{"formula": "Pd4Au3Ag2Sn3", "sg": "P-3m1", "case": "-2.4% biaxial strain in the (11-20) plane", "xc": "PBEsol", "calculated band gap E_g [eV]": 0.0}
{"formula": "MnBr2", "sg": "#136", "xc": "rev-vdW-DF2", "remark": "not the ground state", "calculated band gap E_g [eV]": 0.9, "experiment": "MnBr2 (P-3m1): band gap 5.1 eV (film, 2 layers, 1.7 K, scanning tunnelling spectroscopy)"}
{"formula": "CdSeMoO6", "case": "sheet, +3% equibiaxial in-plane strain", "xc": "HSE06@PBE", "calculated band gap E_g [eV]": 4.9}
{"formula": "PbSi4C5", "sg": "#160", "xc": "PBE", "calculated band gap E_g [eV]": 0.5}
{"formula": "Sr2ZrSnO6", "sg": "Fm-3m", "xc": "HSE06@PBE", "calculated band gap E_g [eV]": 5.9}
{"formula": "W3MoO12", "sg": "#25", "case": "uniaxial strain ∥ [001]: +1.5%", "xc": "HSE06@PBE", "calculated band gap E_g [eV]": 2.0}
{"formula": "Mo2SSeTe2", "sg": "P3m1", "xc": "HSE06", "calculated band gap E_g [eV]": 0.8}
{"formula": "Sn3SiO8", "sg": "#47", "xc": "r²SCAN+rVV10", "calculated band gap E_g [eV]": 1.5}
{"formula": "h-BN", "xc": "GLLB-SC", "calculated band gap E_g [eV]": 6.4, "experiment": "band gap 6.08 eV (hexagonal layered, two-photon excitation spectroscopy)"}
{"formula": "InGa3Se2S2", "sg": "#156", "case": "at p = 1.5 GPa", "xc": "PBEsol+D3(BJ)", "calculated band gap E_g [eV]": 0.9}
{"formula": "Co2PtPd", "sg": "Cmmm", "case": "spins ferromagnetic", "xc": "TPSS", "calculated band gap E_g [eV]": 0.0}
{"formula": "SrTiO3", "sg": "#38", "xc": "PBE+U", "remark": "doubtful", "calculated band gap E_g [eV]": 2.1, "experiment": "SrTiO3 (cubic perovskite): band gap 3.3 eV (stated as direct at zone centre)"}
{"formula": "B6N5As", "sg": "#8", "xc": "HSE06@PBE", "calculated band gap E_g [eV]": 1.4}
{"formula": "HfTaN2", "sg": "#160", "case": "in the HfZrN2 lattice", "xc": "PBE", "calculated band gap E_g [eV]": 0.0}
{"formula": "MgCdSn2O6", "sg": "Pmn21", "xc": "HSE06@PBE", "calculated band gap E_g [eV]": 3.1}
{"formula": "SnGe3Se4", "sg": "Pm", "case": "-1.2% uniaxial strain along [010]", "xc": "LDA", "calculated band gap E_g [eV]": 0.5}
{"formula": "TaVO5", "sg": "#10", "case": "at p = 15 GPa", "xc": "BLYP", "calculated band gap E_g [eV]": 0.6}
{"formula": "SiGeO4", "sg": "#4", "xc": "PBEsol", "calculated band gap E_g [eV]": 4.2}
{"formula": "CdZn2SSe2", "sg": "P3m1", "case": "at 1.5 GPa", "xc": "HSE06@PBE", "calculated band gap E_g [eV]": 2.3}
{"formula": "Na2AgBi3S6", "sg": "#12", "case": "biaxially strained by -0.5% in the (001) plane", "xc": "r²SCAN", "calculated band gap E_g [eV]": 1.2}
{"formula": "IrNi3Si4", "sg": "#6", "xc": "WC", "calculated band gap E_g [eV]": 0.0}
{"formula": "Ga6N5P", "sg": "#8", "case": "uniaxial strain ∥ [010]: +1.5%", "xc": "PBEsol", "calculated band gap E_g [eV]": 0.0}
{"formula": "In2GaSe3", "sg": "#12", "case": "biaxially strained by -4.5% in the (001) plane", "xc": "PBE", "calculated band gap E_g [eV]": 1.0}
{"formula": "PtSe2", "case": "sheet", "xc": "WC", "calculated band gap E_g [eV]": 1.4}